Simulation summary

An Al substitutional on Hg (AlHg) in cinnabar-type mercuric oxide (sublattice concentration 1/12) was studied in r2SCAN+D3(BJ)-ATM, where its theoretical width of the largest electronic gap close to EF equals 0.878 eV and its theoretical highest occupied to lowest unoccupied eigenvalue gap equals 0.000 eV. As measured, undoped HgO (Pnma) has a band gap of 2.2 eV (at an unstated temperature). Within DD-r2SCANH, a Be substitutional on Mg (BeMg) in orthorhombic ordered Mg0.25Cd0.25Zn0.5Se [Pmm2, no. 25] (sublattice concentration 1/4) is found to have a theoretical width of the largest electronic gap close to EF of 2.828 eV and a theoretical highest occupied to lowest unoccupied eigenvalue gap of 2.828 eV. A S substitutional on Sb (SSb) in tetragonal Sr2Ti2Sb2OF2 [I4/mmm, no. 139] (sublattice concentration 1/8) was studied in PBEsol, where its substitution energy equals -1.47 eV. A neutral vacant Hf site (VHf) (site 1 of 4) in trigonal ordered Hf0.8Ti0.2S0.8Se1.2 [P3m1, no. 156] (45-atom simulation cell, with respect to the elemental phases) was studied in r2SCAN+D3(BJ), where its E_form equals 8.14 eV. Within r²SCAN, rhombohedral Fe2Co2Ni [R3m, no. 160] is found to have an a-axis length of 2.510 Å, a lattice parameter c of 30.80 Å, a crystal density of 8.547 g/cm^3, an average nearest-neighbour interatomic distance of 2.498 Å and a minimum distance between any two atoms of 2.489 Å. a (10-11)-oriented trigonal Mg6Pt2Ag surface [P-3m1, no. 164] (film thickness 7.2 Å) was studied in PBEsol, where its mean density of states in a window of roughly ±0.2 eV centred on EF equals 0.423 states/eV per atom. Within r2SCAN+rVV10, a Ni substitutional on Pt (NiPt) in A15 Nb3Pt (sublattice concentration 1/8) is found to have a mean density of states in a window of roughly ±0.4 eV centred on EF of 1.042 states/eV per atom. Within LDA, a K substitutional on Sr (KSr) in cubic SrAuP [P213, no. 198] (sublattice concentration 1/8) (remark: doubtful: it includes the strain energy of another functional's geometry) is found to have a substitution energy of 1.58 eV. tetragonal LaZrGe [I4/mmm, no. 139] was studied in r²SCAN, where its a-axis length equals 4.288 Å and its lattice parameter c equals 16.64 Å. Within HSE06, a neutral vacant Ni site (VNi) in rhombohedral Ni3Cu3S8 [R-3m, no. 166] (28-atom simulation cell, with respect to the elemental phases) (remark: doubtful: it includes the strain energy of another functional's geometry) is found to have an E_form of 3.67 eV. Within MS-B86bl, the (010) surface of GaAl2N3 [Cc] (14.1 Å film) (remark: doubtful: it includes the strain energy of another functional's geometry) is found to have an E_surf of 2.04 J/m². A Sb substitutional on Si (SbSi) in orthorhombic SrAg2SiTe4 [I222, no. 23] (sublattice concentration 1/4) was studied in PET-OMAD-S+D3(BJ) (machine-learned potential), where its substitution energy equals 1.00 eV. A neutral Te vacancy (next to 2 Pb and 4 Sn) in Pb4Sn3Te7 [P-1] (28-atom cell, from the pure elements) was studied in LDA (remark: doubtful: it includes the strain energy of another functional's geometry), where its E_form equals 2.28 eV. Within HSE06, the (110) surface of ScRu2Bi [Fm-3m] (9.1 Å film) is found to have an electron work function of 3.98 eV. Within HSE06, the (101) surface of tetragonal zinc aluminum selenide (ZnAl2Se4) [I-42m, no. 121] (film thickness 14.6 Å) is found to have a theoretical minimum direct band gap of 3.030 eV. Measurements on bulk ZnAl2Se4 (I-4) find a band gap of 3.52 eV (13 K, optical energy gap). A Cu substitutional on Ni (CuNi) in monoclinic nickel tungstate (NiWO4) [P2/c, no. 13] (sublattice concentration 1/4) was studied in mTASK, where its theoretical width of the largest electronic gap close to EF equals 1.297 eV and its theoretical highest occupied to lowest unoccupied eigenvalue gap equals 0.115 eV. Measurements on NiWO4 (P2/c) find an optical gap of 3.0 eV (from a Tauc plot that assumes an indirect gap, at room temperature, by optical absorption, on a platelet of compacted powder).